Task: estimate the HSE06 result for Sr2ZrTiO6 (I4/m) (uniaxial [110] strain of -2.25%, laterally clamped).
Answer: calculated VBM–CBM gap 4.22 eV

Q: What does PBE give for Fe3Pt6Ni2Ag (C2/m) (-1.2% (010) biaxial strain)?
A: The calculated VBM–CBM gap is 0.00 eV.

Experiment gives B (phase not stated) a band gap of 1.55 eV (298 K).
Q: What does PBEsol+SOC give for alpha-boron?
A: The calculated VBM–CBM gap is 1.47 eV.

Experiment gives unstrained Ge2SeS (alloy, Pnma) a band gap of 1.28 eV (optical absorption).
Task: estimate the HSE06@PBE result for Ge2SeS (Pmc2_1) (-1.2% (001) biaxial strain).
Answer: calculated VBM–CBM gap 1.19 eV

Q: What does HSE06@PBE give for KLaZr2O6 (I-42m) (-3.6% (001) biaxial strain, out-of-plane dimension fixed) (remark: doubtful: the pseudopotential, basis or grid may have caused an error)?
A: The calculated VBM–CBM gap is 6.00 eV.

Q: What does r²SCAN give for cubic perovskite calcium hafnate (Pm-3m)?
A: The calculated VBM–CBM gap is 4.24 eV.

Task: estimate the PBE result for NiBe (Pm-3m).
Answer: calculated VBM–CBM gap 0.00 eV

Task: estimate the HSE06@PBE result for YGaN2 (P-4m2) (uniaxial strain ε = +1.5% along [001]).
Answer: calculated VBM–CBM gap 1.52 eV

As measured, unstrained Pb2ScNbO6 (alloy, Pm-3m) has a band gap of 3.2 eV (optical absorption edge).
Task: estimate the PBEsol result for Pb2ScNbO6 (lead scandium niobate) (Amm2) (in the Pb2InNbO6 lattice).
Answer: calculated VBM–CBM gap 2.81 eV

Task: estimate the PBEsol result for TaMo3 (Immm).
Answer: calculated VBM–CBM gap 0.00 eV

Q: What does PBEsol give for Co2PSb (P-6m2)?
A: The calculated VBM–CBM gap is 0.00 eV.

Q: What does rev-vdW-DF2 give for ZrMoSiGe (Pmmm) (at 12 GPa)?
A: The calculated VBM–CBM gap is 0.00 eV.